Formula  Space group  System  Functional  Remark  Result  experimental value
Mo12Pt2AgAl  P2/m  -1% biaxial strain in the (010) plane  EAM (force field)  -  total energy per atom referenced to zero strain 4.709 meV atom⁻¹; half-trace of the in-plane stress tensor (compression negative) -4.704 GPa  -
Al4PAs3  Cm  -  HSE03  -  calculated direct gap Eg,dir 2.280 eV  -
Ga2Al2SnO8  C2/m  +2% biaxial strain in the (100) plane  r2SCAN  -  total energy per atom referenced to zero strain 9.486 meV atom⁻¹; half-trace of the in-plane stress tensor (compression negative) 6.726 GPa  -
m-Ni4B3  -  -  LDA  -  cell parameter a 6.261 Å; unit-cell edge length b 4.788 Å; c 7.710 Å; ρ 7.846 g/cc; avg. NN distance rNN 1.954 Å; lattice parameter β (conventional cell) 101.9 deg  a = 6.428, b = 4.88, c = 7.819 Å (crystal structure refinement, on the paper's own axes), density = 7.43 g/cm³ (monoclinic, theoretical density)
NaFeO2  C2/m  -1% biaxial strain in the (001) plane  PBEsol+U  -  net magnetization 0.0 μB per atom  unstrained NaFeO2 (R-3m): saturation moment per atom = 1.25 μB (in a saturating field, pulsed-field magnetization to 25 T)
RbZn2BO3F2  R32  -  SevenNet-l3i5 (machine-learned potential)  -  elastic constant C44 8.58 GPa; Poisson's ratio (Hill) 0.258; aggregate compressional wave velocity VP 3.829 km/s; polycrystalline shear wave velocity 2.188 km/s; Debye temperature from elastic constants 276.6 K  -
orthorhombic PtSi  Pnma  -  r2SCAN  doubtful: it includes the strain energy of another functional's geometry  heat of formation -0.7 eV/atom  formation enthalpy = -120 kJ/mol, or -0.62 eV/atom (298.15 K)
HfZrS4  R-3m  -  r2SCAN  -  V/N 19 Å³ per atom  -
Ta6AuCu  Pm-3  -  EAM (force field)  -  bulk modulus K 152 GPa  -
Sr2HfZrO6  C2/m  -  PBEsol  -  shortest distance between zirconium and a neighbouring atom 2.087 Å  -
AgScSe2  I4_1/amd  -2% uniaxial strain along [110]  RPBE  -  calculated direct gap Eg,dir 1.086 eV  -
PbSrSn2O6  Fm-3m  -  MACE-MPA-0 (machine-learned potential)  without LO-TO splitting  top zone-centre optical mode 737 cm^-1  -